First-principles data

r2SCAN gives CuBiOTe (space group P4/nmm, No. 129) (-0.75% [100] uniaxial strain) an atomic volume of 19.5 Å3/atom.
r2SCAN predicts that ordered In$_{0.75}$Ga$_{0.25}$P$_{0.75}$As$_{0.25}$ (space group Pm, No. 6) (under 2 GPa) has an atomic volume of 24.3 Å3/atom.
HSE06 gives LaNiAgGa (space group R3m, No. 160) an atomic volume of 20.6 Å3/atom.
r2SCAN predicts that Al$_{2}$BP$_{2}$As (space group P3m1, No. 156) (under biaxial strain of -0.5% in the (0001) plane) has an atomic volume of 18.2 Å3/atom.
r2SCAN predicts that Al2SbBi (space group P-4m2) has an atomic volume of 30.8 Å3/atom.
HSE06 predicts that ordered Sn$_{0.3}$Si$_{0.7}$ (space group I$\bar{4}$m2, No. 119) has an atomic volume of 23.9 Å3/atom.
r2SCAN+D3(BJ)-ATM predicts that Cu2CdGeTe4 (space group I-42m) has an atomic volume of 28.2 Å3/atom.
PBEsol predicts that NbAuZn$_{2}$ (space group Cmmm, No. 65) has an atomic volume of 15.4 Å3/atom.
HSE06 gives alpha-Sn (space group Fd-3m) (-1.2% biaxial strain in the (001) plane) an atomic volume of 34.7 Å3/atom. Measurements on unstrained Sn (Fd-3m) find a volume of 34.19 Å³/atom (diffraction).
r2SCAN+rVV10 gives TeS2 (space group C2) (at 2 GPa) an atomic volume of 24.4 Å3/atom.
rSCAN gives hexagonal CdS (+1% [1$\bar{1}$00] uniaxial strain) an atomic volume of 25.5 Å3/atom. In the lab, unstrained CdS (P63mc) shows a volume of 25.12 Å³/atom (diffraction).
r2SCAN predicts that Ag$_{3}$In$_{3}$Te$_{5}$Se (space group Cm, No. 8) has an atomic volume of 26.5 Å3/atom.
SevenNet-l3i5+D3(BJ) (machine-learned potential) gives BiSbS$_{2}$F$_{2}$ (space group Pmn2$_{1}$, No. 31) an atomic volume of 18.4 Å3/atom.
PET-OMat-S (machine-learned potential) predicts that Li4AgBr5 (space group R3m) has an atomic volume of 26.8 Å3/atom.
PET-MAD-S 1.6+D3(BJ) (machine-learned potential) predicts that Ba$_{2}$HFCl$_{2}$ (space group P$\bar{4}$m2, No. 115) has an atomic volume of 23.0 Å3/atom.
HSE06 gives CdPbS2 (space group P4/mmm) an atomic volume of 23.5 Å3/atom.
HISS gives Sr$_{3}$Ga$_{2}$S$_{6}$ (space group I4/mmm, No. 139) an atomic volume of 23.6 Å3/atom.
r2SCAN gives TiGe$_{2}$ (space group I4/mmm, No. 139) an atomic volume of 16.1 Å3/atom. As measured, TiGe2 (Fddd) has a volume of 15.97 Å³/atom (diffraction).
r2SCAN gives Ti$_{6}$HfAl (space group P$\bar{6}$m2, No. 187) an atomic volume of 17.7 Å3/atom.
rSCAN gives In$_{2}$AlAs$_{3}$ (space group P$\bar{3}$m1, No. 164) an atomic volume of 21.4 Å3/atom.
r2SCAN+SOC gives TiPdAl (space group P6$_{3}$/mmc, No. 194) an atomic volume of 15.2 Å3/atom.
MACE-MPA-0 (machine-learned potential) gives TiGeTe (space group P4/nmm) an atomic volume of 19.4 Å3/atom.
r2SCAN+SOC predicts that InGaSbN (space group P4/nmm) has an atomic volume of 20.2 Å3/atom.
PET-MAD-S 1.6 (machine-learned potential) predicts that ordered Si$_{0.5}$Ge$_{0.125}$Sn$_{0.375}$ (space group P2, No. 3) (-1.2% [001] uniaxial strain) has an atomic volume of 25.5 Å3/atom.